DFT results

(010) SrSnO<sub>2</sub> surface (space group P2<sub>1</sub>/m), 8.9 Å film | PBEsol | surface energy γ 0.52 J m-2
rhombohedral Bi (space group R-3m), (11-20) surface, 4.6 Å film | PBE | mean distance to the closest neighbouring atom 3.078 Å | film thickness measured between the outermost atomic centers 1.933 Å | separation of the closest pair of atoms 3.078 Å
(100) HfZrTi<sub>2</sub>N<sub>2</sub> surface (space group Cmmm), 10.4 Å film | r2SCAN | vacuum work function 3.63 eV
m-HfO<sub>2</sub>, Nb incorporated on the Hf sublattice, 12.5% Nb | r²SCAN+rVV10 | total spin magnetic moment of the cell 1 μB | largest local spin magnetic moment μ<sub>spin</sub> 0.823 μB
Sb2Se2Te (space group R-3m), sheet, 3 layers | PBE0@PBE | calculated direct gap E<sub>g</sub>,dir 1.050 eV
Sc<sub>2</sub>BiSbSe<sub>4</sub>Te<sub>2</sub> (space group Cm), 2D slab, 1 layer | PBE+D3(BJ) | mean distance to the closest neighbouring atom 2.800 Å | vertical distance between the top and bottom atoms 6.743 Å | length of lattice vector a 4.024 Å | lattice parameter b 6.968 Å
Mg4SSe3 (space group R3m), (11-20) surface, 8.2 Å film | PET-OMat-S (machine-learned potential) | surface energy γ 0.45 J m-2
W<sub>2</sub>Mo<sub>2</sub>S<sub>7</sub>Se (space group P3m1), P incorporated on the S sublattice (site 2 of 7), 1 in 28 | PBE+D3(BJ) | calculated max. energy gap near E<sub>F</sub> 0.317 eV | calculated electronic gap between occupied and empty levels 0.000 eV
Sb2Se3, sheet | PBE+D3 | ionisation energy 5.29 eV
W<sub>2</sub>MoSi<sub>6</sub>, (100)-oriented film, about 12 Å thick ({112} on the underlying tetragonal axes) | PBEsol | length of lattice vector a 4.522 Å | lattice parameter b 4.530 Å | mean distance to the closest neighbouring atom 2.499 Å | vertical distance between the top and bottom atoms 11.25 Å
TiNiSi<sub>4</sub> (space group R-3m), Al incorporated on the Ni sublattice, 1 in 4 | PBEsol | density of electronic states g(E) within roughly 0.4 eV on either side of the Fermi level 0.485 states/eV per atom
TaMnSi4 (space group C2/m), (100) surface, 7.8 Å film | PET-OMat-S (machine-learned potential) | surface energy γ 1.36 J m-2
Y<sub>2</sub>Ni<sub>2</sub>BiSb (space group R3m) | PBEsol | length of lattice vector a 4.475 Å | length of lattice vector c 21.94 Å | volumetric mass density 8.196 g cm⁻³ | mean distance to the closest neighbouring atom 2.705 Å | separation of the closest pair of atoms 2.676 Å
ordered Sb<sub>2</sub>Se<sub>1.5</sub>Te<sub>1.5</sub> (space group Cm) | SevenNet-0+D3(BJ) (machine-learned potential) | average volume per atom 28.8 Å³ per atom
strontianite (SrCO3) (space group Pnma) | MACE-MPA-0 (machine-learned potential) | average volume per atom 13.5 Å³ per atom [lab value: volume = 12.76 Å³/atom (diffraction)]
AlBN<sub>2</sub> (space group Pmc2<sub>1</sub>), neutral interstitial H, 64-atom cell, from the pure elements | r2SCAN | defect formation energy 3.35 eV